At the PBE0 level, Mg2Zn2Se3Te in P3m1 (on the lattice of Mg2Cd2Se3Te) shows a theoretical band gap of 2.1 eV.
At the revPBE level, YGa5N6 (yttrium gallium nitride) in Cm shows a theoretical band gap of 1.7 eV.
According to DFT (PBE), Hf4ZrTa5Si6 (hafnium zirconium tantalum silicide) in P3 (biaxially strained by +2.4% in the (0001) plane) has a theoretical band gap of 0.0 eV.
At the hybrid DFT (HSE06) level, a sheet of As2O3 shows a theoretical band gap of 5.2 eV.
At the DFT (PBE) level, lithium niobate in C2/m shows a theoretical band gap of 3.7 eV. When LiNbO3 (R3c) is measured, the band gap is 4.0 eV (approximate value).
At the HSEsol level, Pb4SeSTe2 in P2/m shows a theoretical band gap of 0.8 eV.
At the DFT (PBE) level, AuSn8Sb (gold tin antimonide) in C222 (biaxially strained by +1.5% in the (001) plane) shows a theoretical band gap of 0.0 eV.
At the DFT (PBEsol) level, ordered CoGe0.5Si0.5 in P4/mmm shows a theoretical band gap of 0.0 eV.
According to optB88-vdW, LiInCl2 in P4/mmm (on the lattice of LiAgCl2) has a theoretical band gap of 1.1 eV.
According to DFT (PBE), a sheet of Sn2Ge2P2IBr (+1.5% in-plane biaxial strain) has a theoretical band gap of 1.0 eV.
According to PW91, Zr7P4O8 in P-1 (+1% uniaxial strain parallel to [010]) has a theoretical band gap of 0.6 eV.
According to HSE06@PBE, SnSi3O8 in P2/m (P2/m order) has a theoretical band gap of 5.1 eV.
At the HSE06@PBE level, SrCaHf2O6 (strontium calcium hafnium oxide) in P4/mmm shows a theoretical band gap of 5.6 eV.
At the DFT (PBEsol) level, HfSn3S8 (hafnium tin sulfide) in R-3m shows a theoretical band gap of 0.6 eV.
At the DFT-LDA level, InB5P6 in Cm shows a theoretical band gap of 0.0 eV.
At the WC level, a sheet of ZrSnSe4 (zirconium tin selenide) (at the lattice parameters of ZrSnS4) shows a theoretical band gap of 0.0 eV.
According to DFT (PBE), ordered Sn0.6Ge0.3Si0.1 in R3m (biaxially strained by +1.6% in the (0001) plane) has a theoretical band gap of 0.0 eV.
According to HSE06@PBE, Ge6SSe2Te3 in C2/m (at 3 GPa) (remark: doubtful: the step to a band edge, which was taken from another method's bands, may not hold here) has a theoretical band gap of 0.4 eV.
According to hybrid DFT (HSE06), ordered Hf0.5Ti0.5O2 in Cmmm has a theoretical band gap of 3.6 eV. Experiment gives Hf0.5Ti0.5O2 (orthorhombic, Pbcn) an optical gap of 3.42 eV (film, annealed, indirect allowed transition, XPS Hf:Ti 0.38:0.62, optical absorption).
At the DFT (PBE) level, W2Mo2S3Se5 in P3m1 shows a theoretical band gap of 0.6 eV.
At the HSE06@PBE level, a sheet of GeAsSe shows a theoretical band gap of 2.6 eV.
At the PBE0 level, BiSbTe3 in Cc shows a theoretical band gap of 1.2 eV.
At the rSCAN level, tetragonal BiOCl in P4/nmm shows a theoretical band gap of 3.0 eV. Experimentally, BiOCl (P4/nmm) has a band gap of 3.46 eV (experimental value quoted from Springer Materials).
According to DFT (PBE), Ti3Pt3Ge2Si in P3m1 (-0.5% biaxial strain in the (0001) plane) has a theoretical band gap of 0.9 eV.